- Fe1 Li1 Nb1 O4 (Imma, orthorhombic), under uniaxial strain of -2.4% in the [100] direction: DFT (LDA) (remark: doubtful) density of states within about 0.4 eV of the Fermi level 0.379 states/eV per atom, spin polarisation near the Fermi level -71.12 %
- Ba2 Ga1 O6 Ta1 (P4/mmm, tetragonal): DFT-PBE static dielectric constant 83.5
- I6 Li1 Rb2 Sb1 (Fm-3m, cubic): DFT-PBEsol formation energy -1.14 eV/atom
- ordered Si0.625Ge0.375 (P-43m, cubic), biaxially strained by +2.4% in the (111) plane, cell otherwise fixed: revPBE mean electron effective mass 0.14 m_e
- Heusler MnCo2Ge: WC density of states within about 0.2 eV of the Fermi level 0.315 states/eV per atom, mean Fermi velocity 5.121 10⁵ m/s, spin polarisation near the Fermi level 98.12 %, largest spin moment on one atom 2.920 μB; vs measured: ordered moment 3.25 μB (for Mn, XMCD)
- Co1 Fe1 Mo1 (Cmcm, orthorhombic): DFT-PBE lattice constant a 4.725 Å, lattice constant b 8.065 Å, lattice constant c 7.634 Å
- Al3 In2 N6 Y1 (Cm, monoclinic), -0.5% isotropic strain within the (001) plane: DFT-PBEsol hole mass (harmonic mean over directions) 1.323 m_e, energy relative to the unstrained cell 0.572 meV/atom, mean in-plane stress, positive in tension -1.303 GPa
- Ge2 N4 Sn1 Zn1 (Cm, monoclinic): DFT-r2SCAN calculated band gap 0.45 eV
- 2H-CuInO2 (P63/mmc): DFT (LDA) shear modulus (Hill average) 31.53 GPa, Young's modulus (Hill average) 88.12 GPa, elastic constant C11 186.2 GPa, elastic constant C12 87.95 GPa, elastic constant C13 117.0 GPa
- Ca1 Hf1 O6 Pb1 Sn1 (F-43m, cubic): HSE06@PBE calculated smallest direct gap 4.950 eV
- ScAlO3 (Imma): mBJ calculated band gap 4.68 eV
- ordered LaW0.5Mo0.5N3 (Pmm2, orthorhombic), +2.4% axial strain along [010] at fixed cross-section: DFT-PBE (remark: doubtful) density of states within about 0.2 eV of the Fermi level 0.082 states/eV per atom
- ordered Cd0.5Hg0.5S0.5Se0.5 (P3m1, trigonal): PET-OMat-S+D3(BJ) (machine-learned potential) (remark: without LO-TO splitting) highest zone-center phonon frequency 246 cm-1
- Al3 O6 Sc1 (R3, rhombohedral), under uniaxial strain of +2.4% in the [0001] direction: DFT-PBEsol volume 9.4 Å³/atom
- B2 CoFe (Pm-3m, cubic), under uniaxial strain of +3% in the [111] direction: WC net magnetic moment 2.23 μB/atom; vs measured: unstrained CoFe (Pm-3m): saturation moment per atom 2.5 μB (0 K)
- As1 Ga3 P1 Sb1 (P3m1, trigonal): DFT-PBE volume 25.0 Å³/atom
- indium monoiodide, two-dimensional crystal: revPBE ionization energy 4.98 eV
- Ba3 Bi1 Na3 P2 (P-6, hexagonal): PET-MAD-S 1.6+D3(BJ) (machine-learned potential) volume 30.6 Å³/atom
- cobalt sulfoantimonide (P2_13, cubic), -1.6% isotropic strain within the (001) plane: MACE-MPA-0+D3(BJ) (machine-learned potential) volume 15.8 Å³/atom; vs measured: unstrained CoSbS (Pmn21): volume 17.15 Å³/atom (diffraction)
- Fe2 Ni3 Pd2 Ru1 (Pmm2, orthorhombic), +1.5% isotropic strain within the (010) plane: PW91 calculated band gap 0.00 eV
- Al3 B4 N7 (Cm, monoclinic), at a pressure of 8 GPa: DFT (LDA) mean electron effective mass 0.56 m_e
- S1 Sn1 Te1 (P3m1, trigonal), under uniaxial strain of +2% in the [0001] direction: r2SCAN+D3(BJ) density of states within about 0.4 eV of the Fermi level 0.268 states/eV per atom, energy relative to the unstrained cell 0.772 meV/atom, uniaxial stress, positive in tension 0.437 GPa
- Se4 Sn1 Zr1, two-dimensional crystal, under an in-plane biaxial strain of +3%: DFT-PBE energy relative to the unstrained cell 15.70 meV/atom, mean in-plane stress, positive in tension 1.835 N/m
- Ge1 Ni1 Pt1 (I-4m2, tetragonal), -0.75% isotropic strain within the (001) plane: DFT-PBE lattice constant a 3.840 Å, lattice constant c 6.278 Å, density 11.71 g/cm³, mean distance to the nearest neighbour 2.480 Å, shortest distance from Ge to its first shell of neighbours 2.480 Å, longest distance from Ge to its first shell of neighbours 2.480 Å
- antimonyl bromide, two-dimensional crystal: DFT-HSE06 calculated smallest direct gap 2.636 eV
- ordered W0.5Mo0.5S1.5Se0.5 (Cm, monoclinic), -0.75% isotropic strain within the (100) plane: SevenNet-0+D3(BJ) (machine-learned potential) energy relative to the unstrained cell 1.625 meV/atom, mean in-plane stress, positive in tension -1.981 GPa
- ordered Sc0.75Al0.25N (R-3m, rhombohedral), +1.5% isotropic strain within the (10-10) plane: DFT-PBEsol energy relative to the unstrained cell 6.584 meV/atom, mean in-plane stress, positive in tension 6.851 GPa
- Cr1 Fe1 Hg1 Zn1 (P4mm, tetragonal), at a pressure of 4 GPa: SevenNet-0 (machine-learned potential) (remark: not the ground state) volume 14.3 Å³/atom
- 24R-SiC (R3m), -1.2% biaxial strain in the (0001) plane: DFT-PBE energy relative to the unstrained cell 5.676 meV/atom, mean in-plane stress, positive in tension -7.302 GPa
- ordered Ge0.5Si0.5O2 (Pmn2_1, orthorhombic): DFT-HSE06 calculated smallest direct gap 4.501 eV
- rock-salt sodium bromide (Fm-3m, cubic): DFT (LDA) volume 24.2 Å³/atom; vs measured: volume 26.65 Å³/atom (305 K, diffraction)
- Al1 Ga1 O3 (R-3, rhombohedral), ordered R-3 structure with 38% unlike-atom pairs: DFT-PBEsol volume 9.1 Å³/atom